First-principles data

According to r²SCAN, S4SnTi (110) (Imma) (film thickness 10.2 Å) has a CBM depth below vacuum of 5.43 eV.

At the r²SCAN level, AlAsGaSb (11-20) (P3m1) (film thickness 8.4 Å) shows a CBM depth below vacuum of 3.97 eV.

According to PBEsol+D3, the (010) surface of RbAuBr3 (C2/m) (11.2 Å film) has a CBM depth below vacuum of 5.34 eV.

According to HSE06@PBE, the (10-10) surface of wurtzite ZnO (P63mc) (8.4 Å film) has a CBM depth below vacuum of 4.65 eV. Experiment gives it an electron affinity of 4.6 eV (single crystal, (10-10) face, sputtered and annealed, extrapolated to time zero after annealing, ARUPS).

According to PBEsol, As2Ga2InP (100) (Imm2) (film thickness 8.1 Å) has a CBM depth below vacuum of 4.04 eV.

According to HSE06@PBE, Al2GaN3 (010) (Imm2) (film thickness 4.7 Å) has a CBM depth below vacuum of 3.52 eV.

At the PBEsol level, wurtzite CSi (11-20) (d_slab = 9.2 Å, hydrogen termination) shows a CBM depth below vacuum of 2.39 eV.

At the rev-vdW-DF2 level, a nanosheet of GaInSeTe (Cm) (number of layers: 3) (remark: doubtful) shows a CBM depth below vacuum of 4.88 eV.

At the SCAN level, the (11-20) surface of wurtzite AlN (P63mc) (7.8 Å film) shows a CBM depth below vacuum of 2.73 eV. Experiment gives AlN (P63mc) an electron affinity of 1.9 eV.

At the PBE level, a nanosheet of GaNbS2Se2 (Pm) (1 monolayer) (remark: doubtful) shows a CBM depth below vacuum of 5.34 eV.

At the PBE+D3(BJ) level, a thin (11-20)-oriented layer of Al4C2Si (slab thickness of about 7 Å, indexed in the ordered cell, Si atoms nearest the surface replaced with Sn) shows a CBM depth below vacuum of 4.06 eV.

At the PBE0@PBE level, a nanosheet of CdI2-type HfS2 (1 monolayer) shows a CBM depth below vacuum of 4.43 eV.

According to PBE0@PBE, a sheet of HfZrS6 (Pm) (1 layer) (remark: doubtful) has a CBM depth below vacuum of 4.13 eV.

At the LAK level, InN2Y (001) (I4_1/amd) (film thickness 11.6 Å) shows a CBM depth below vacuum of 3.39 eV.

According to PBEsol, CGe2Si5 (100) (I-4) (film thickness 10.5 Å) has a CBM depth below vacuum of 4.45 eV.

According to HSE06, a nanosheet of GeSe has a CBM depth below vacuum of 3.18 eV.

At the HSE06@PBE level, a nanosheet of In3SSe2 (Cm) (number of layers: 2) shows a CBM depth below vacuum of 4.34 eV.

At the PBE+D3 level, Al2NP (11-20) (R3m) (film thickness 8.6 Å) shows a CBM depth below vacuum of 4.28 eV.

According to r²SCAN, O2Sn (0001) (P3_221) (film thickness 8.3 Å) has a CBM depth below vacuum of 5.38 eV. In experiments on O2Sn (P42/mnm), the electron affinity is 4.8 eV.

At the PBE level, the (100) surface of SiGeO4 (P21) (4.4 Å film) shows a CBM depth below vacuum of 4.38 eV.

According to RPBE, rocksalt CaSe (001) (Fm-3m) (film thickness 14.9 Å) has a CBM depth below vacuum of 2.15 eV. In the lab, CaSe (Fm-3m) shows an electron affinity of 2.32 eV (temperature dependence of conductivity and thermionic emission).

According to HSE06@PBE, Cd2O4Sn (010) (Pbam) (film thickness 9.9 Å) has a CBM depth below vacuum of 5.12 eV.

According to RPBE+D3(BJ), InP (110) (film thickness 8.4 Å) has a CBM depth below vacuum of 3.99 eV. In the lab, the (110) surface of InP (F-43m) shows an electron affinity of 4.4 eV ((110) face, derived from the photoelectric threshold).

According to PBEsol, the (11-20) surface of Pb5S4Se (R-3m) (8.4 Å film) has a CBM depth below vacuum of 3.43 eV.

According to PBE+D3(BJ), a sheet of 2H-SnS2 (P-3m1) (2 layers) has a CBM depth below vacuum of 5.23 eV. In experiments on SnS2 (P-3m1), the electron affinity is 4.16 eV (single crystal, 300 K, slight surface contamination, possible band bending, XPS and IPES).

According to PBE0@PBE, GeO4Sn (010) (P2_1/c) (film thickness 7.0 Å) has a CBM depth below vacuum of 5.87 eV.

At the PBEsol level, MgAgAs-type AuLuSn (110) (film thickness 4.6 Å) shows a CBM depth below vacuum of 3.65 eV.

At the LDA level, PbSSeSn (11-20) (R3m) (film thickness 8.5 Å) shows a CBM depth below vacuum of 3.94 eV.

At the PBE level, BrClLi2 (11-20) (P3m1) (film thickness 12.0 Å) shows a CBM depth below vacuum of 1.86 eV.

At the LDA level, Ge5SSe2Te2 (010) (Cm) (film thickness 4.0 Å) shows a CBM depth below vacuum of 4.12 eV.

At the HSE06 level, the (010) surface of Al4P3As (Cm) (5.9 Å film) shows a CBM depth below vacuum of 5.01 eV.

According to PBEsol, a nanosheet of HfPtS4 (P2/m) (number of layers: 3) has a CBM depth below vacuum of 5.29 eV.